Simulation summary

ordered Sn0.375Si0.125Ge0.5 [Pmm2] / r2SCAN (remark: without LO-TO splitting) / highest-frequency Γ mode without LO–TO splitting 354 cm-1
GaScAg2SSe3 [P1] / r2SCAN (remark: without LO-TO splitting) / highest-frequency Γ mode without LO–TO splitting 349 cm-1
SnSc2PbO6 [R3] / HSE06 (remark: without LO-TO splitting) / highest-frequency Γ mode without LO–TO splitting 671 cm-1
γ-Rh2SrAs2 / PBEsol (remark: without LO-TO splitting) / highest-frequency Γ mode without LO–TO splitting 249 cm-1
MnFeB2 [Amm2] / SevenNet-l3i5 (machine-learned potential) (remark: without LO-TO splitting) / highest-frequency Γ mode without LO–TO splitting 646 cm-1
RbBr2 [C2/m] / PET-MAD-S 1.6 (machine-learned potential) (remark: without LO-TO splitting) / highest-frequency Γ mode without LO–TO splitting 233 cm-1
ZnAl2SeS3 [Cm] / PBEsol (remark: without LO-TO splitting) / highest-frequency Γ mode without LO–TO splitting 460 cm-1
SnGaSb [P-3m1], [1-100] axis strained uniaxially by +1.5% / PBEsol (remark: without LO-TO splitting) / highest-frequency Γ mode without LO–TO splitting 237 cm-1
Mg2La2Pd [I4/mmm], +3% biaxial strain in the (001) plane / PET-MAD-S 1.6 (machine-learned potential) (remark: without LO-TO splitting) / highest-frequency Γ mode without LO–TO splitting 211 cm-1
Ga5PN3Sb [Imm2] / PET-OMat-S (machine-learned potential) (remark: doubtful: it relaxed to a cell whose proportions differ from the given one's by over 8%; without LO-TO splitting) / highest-frequency Γ mode without LO–TO splitting 535 cm-1
NiAs-type IrSb, [1-100] axis strained uniaxially by +1.2% / MACE-MPA-0 (machine-learned potential) (remark: without LO-TO splitting) / highest-frequency Γ mode without LO–TO splitting 170 cm-1
PbH2CdO2Cl2 [P3m1] / MACE-MPA-0 (machine-learned potential) (remark: without LO-TO splitting) / highest-frequency Γ mode without LO–TO splitting 3618 cm-1
IrO2 [P42/mnm], -2% uniaxial strain along [100] / r2SCAN (remark: without LO-TO splitting) / highest-frequency Γ mode without LO–TO splitting 760 cm-1 [experimental value: unstrained IrO2 (rutile, P42/mnm): highest zone-centre phonon = 752 cm⁻¹ (Raman scattering)]
GaAgI4 [I-4] / MACE-MPA-0 (machine-learned potential) (remark: without LO-TO splitting) / highest-frequency Γ mode without LO–TO splitting 200 cm-1
ordered Mg0.5Hg0.5Se [P-4m2], +3.6% equibiaxial strain in (001), other strain components zero / PET-OMat-S (machine-learned potential) (remark: without LO-TO splitting) / highest-frequency Γ mode without LO–TO splitting 233 cm-1
ordered W0.25Mo0.75S2 [P-6m2], shear strain of +3.38% between the [1-100] and [0001] directions / HSE06+D3(BJ) (remark: without LO-TO splitting) / highest-frequency Γ mode without LO–TO splitting 506 cm-1